We ran PBEsol on Cd4SSeTe2 (P3m1) and found that its formation energy is -0.5 eV/atom.
We ran r2SCAN on trigonal Te (#154) and found that its lowest optical phonon at the zone centre (negative if imaginary) is 82.11 cm⁻¹.
We ran PBE on PdCoB2 (#31) and found that its density of states within about 0.2 eV of the Fermi level is 0.453 states/eV per atom.
We ran PBEsol on CuCo4AlSe8 (#216) (-1% [111] uniaxial strain) and found that its calculated smallest direct gap is 0.297 eV.
We ran PBEsol on ordered Na0.5Li0.5BF4 (#38) (under biaxial strain of +1% in the (010) plane) and found that its lattice constant a is 6.654 Å, its lattice constant b is 6.488 Å, its lattice constant c is 6.401 Å, its density is 2.446 g/cm³, its mean distance to the nearest neighbour is 1.534 Å and its shortest distance from B to its first shell of neighbours is 1.401 Å.
When ordered Si0.5Ge0.25Sn0.25 (#8) (under biaxial strain of +1% in the (001) plane) is calculated with SevenNet-0 (machine-learned potential), the energy relative to the unstrained cell is 1.451 meV/atom and the mean in-plane stress, positive in tension is 0.927 GPa.
We ran SevenNet-l3i5 (machine-learned potential) on Mn3GaN (#221) and found that its volume is 11 Å³/atom. Measurements on Mn3GaN (Pm-3m) find a volume of 11.85 Å³/atom (diffraction).
We ran r²SCAN+rVV10 on PbCaSn2O6 (#123) and found that its electron effective mass is 0.28 m_e.